Calculated properties

[HSE06@PBE] alpha-germanium selenide in Pnma, orthorhombic: calculated E_g = 1.3 eV; vs measured: band gap = 1.2 eV (optical)
[LDA] PZT 50/50 in P4/mmm, tetragonal, initial structure: P4/mmm: calculated E_g = 2.2 eV
[AM05] Ir2PtNiSi4 in Pm, -1% biaxial strain in the (100) plane: calculated E_g = 0.0 eV
[HSE06@PBE] Hf3S4Se2 in P-3m1, trigonal: calculated E_g = 1.3 eV
[HSE] ScInGa2Se6 in P-3m1, trigonal: calculated E_g = 0.0 eV
[HSE03] rock-salt lead selenide: calculated E_g = 0.7 eV; vs measured: band gap = 0.26 eV (295 K, optical absorption edge)
[GGA-PBE] Y2Ge2O7 in C2/m: calculated E_g = 4.2 eV
[HSE06+D3(BJ)] Mg4AgBi2Sb3 in Pm: calculated E_g = 0.0 eV
[PBE+D4] Ga3NAs2 in P3m1, +1% uniaxial strain along [0001]: calculated E_g = 0.0 eV
[GGA-PBE] Sc2TiO5 in Cmc21: calculated E_g = 3.2 eV
[PBEsol+SOC] TiNbSi4 in Amm2, orthorhombic: calculated E_g = 0.0 eV
[r²SCAN+rVV10] Ga2SeS in P-6m2, -1.6% uniaxial strain along [1-100]: calculated E_g = 1.5 eV
[GGA-PBE] PdPtSbAs in P3m1, trigonal: calculated E_g = 0.0 eV
[B3LYP] antifluorite lithium telluride in Fm-3m, cubic, under 2 GPa pressure: calculated E_g = 4.3 eV
[LDA] HfSnS4 in P3m1, trigonal, [1-100], [11-20] shear strain component = +0.75%: calculated E_g = 1.0 eV
[GFN1-xTB (tight binding)] CuCl2 in Fm-3m: calculated E_g = 0.0 eV
[HSE06@PBE] In2TaNbP4Cl4, isolated sheet: calculated E_g = 0.7 eV
[LDA] MgLaScO4 in I4mm, tetragonal: calculated E_g = 2.6 eV
[LDA] TlGaBi2 in P4/mmm, tetragonal, under 6 GPa pressure: calculated E_g = 0.0 eV
[HSE03] GaSc4N5 in I4/m, tetragonal, same cell size and shape as InSc4N5: calculated E_g = 1.5 eV
[rev-vdW-DF2] P-gold(I) bromide, (001) in-plane biaxial strain of +1.6%: calculated E_g = 1.3 eV
[GW (G0W0@PBE)] cubic zinc telluride, [110] axis strained uniaxially by -4.5%: calculated E_g = 1.8 eV; vs measured: unstrained ZnTe (F-43m): band gap = 2.39 eV (2 K)
[GGA-PBE] RuCo4Si10 in R-3m, rhombohedral, [0001] axis strained uniaxially by +1.5%: calculated E_g = 0.0 eV
[GW (G0W0@PBE)] zinc-blende aluminum phosphide in F-43m, cubic: calculated E_g = 2.4 eV; vs measured: band gap = 2.45 eV (300 K, indirect)